According to HSE, PbBiTe₂Br (space group R3m, no. 160) has a calculated E_gap of 1.68 eV.
According to r2SCAN+rVV10, Sc₃C₂Cl (space group P3̄m1, no. 164) has a calculated E_gap of 0.76 eV.
At the r²SCAN level, LiV₃N₄ (space group Pnnm, no. 58) shows a calculated E_gap of 0.00 eV.
According to an optimally tuned hybrid with spin-orbit coupling, BaCdO₂ (space group Pnma, no. 62) has a calculated E_gap of 2.77 eV.
At the HSE level, BaPb₂WO₆ (space group P2₁/m, no. 11) shows a calculated E_gap of 3.71 eV.
At the HSE level, Rb₂MnTe₂ (space group Ibam, no. 72) shows a calculated E_gap of 3.05 eV.
As measured, CdIn2Se4 (pseudocubic, P-42m) has a band gap of 1.61 eV (300 K, indirect, optical). According to HSE, CdIn2Se4 (space group I-42m) has a calculated E_gap of 1.73 eV.
According to HSE, Na₂GeTeO₆ (space group R3, no. 146) has a calculated E_gap of 5.01 eV.
According to HSE, TlNdSe2 (space group R-3m) (remark: 4f levels left out) has a calculated E_gap of 1.66 eV.
According to DD-r2SCANH, hexagonal KLiSO₄ has a calculated E_gap of 10.20 eV.
According to HSE, GeF₃ (space group Fm3̄m, no. 225) has a calculated E_gap of 5.28 eV.
At the HSE level, CaScNTe (space group P4/nmm, no. 129) shows a calculated E_gap of 1.94 eV.
According to HSE, palmierite-type Ba3Nb2O8 (space group R-3m) has a calculated E_gap of 6.15 eV.
According to PBE0, BeThF₆ (space group I4̄, no. 82) has a calculated E_gap of 9.87 eV.
As measured, PdCu3 (Fm-3m) has a band gap of 0 eV (a metal, no gap). At the r²SCAN level, Cu3Au-type PdCu₃ shows a calculated E_gap of 0.00 eV.
According to HSEsol, K₂NaTlAs₂ (space group Ibam, no. 72) has a calculated E_gap of 0.89 eV.
According to r²SCAN, CsRbO (space group P2/m) has a calculated E_gap of 1.03 eV.
At the r2SCAN+rVV10 level, CsZnP (space group P6₃/mmc, no. 194) shows a calculated E_gap of 0.62 eV.
At the r2SCANh level, Cs2TeS3 (space group Pnma) shows a calculated E_gap of 3.34 eV.
According to HSEsol, RbPS₃ (space group P2₁2₁2₁, no. 19) has a calculated E_gap of 4.08 eV.
According to HSE, BaAg₂SnTe₄ (space group I222, no. 23) has a calculated E_gap of 0.30 eV.
At the r2SCAN+rVV10 level, K₂AuBr₄ (space group P2/m, no. 10) shows a calculated E_gap of 0.22 eV.
At the HSE level, SrSnF₆ (space group R3̄, no. 148) shows a calculated E_gap of 8.04 eV.
When ZnCN2 (I-42d) is measured, the band gap is 4.32 eV (indirect gap). According to HSE, ZnCN₂ (space group I4̄2d, no. 122) has a calculated E_gap of 4.94 eV.
According to HSE, Al₃RhO₆ (space group Cm, no. 8) has a calculated E_gap of 3.82 eV.
At the HSE level, IrI₂Cl (space group C2/m, no. 12) shows a calculated E_gap of 2.28 eV.
According to GGA-PBE, K₂MnCrSe₄ (space group I4̄, no. 82) has a calculated E_gap of 0.00 eV.
According to HSE, KNaNb₂O₆ (space group Pm, no. 6) has a calculated E_gap of 3.35 eV.
According to r2SCANh, CuCo₂FeS₄ (space group C2, no. 5) has a calculated E_gap of 1.32 eV.
According to r²SCAN, LiLuO₂ (space group Pbca, no. 61) has a calculated E_gap of 5.06 eV.
At the HSE level, KGaGeS4 (space group Ama2) shows a calculated E_gap of 3.69 eV.
According to HSE, Y2Te3 (space group C2/m) has a calculated E_gap of 1.32 eV.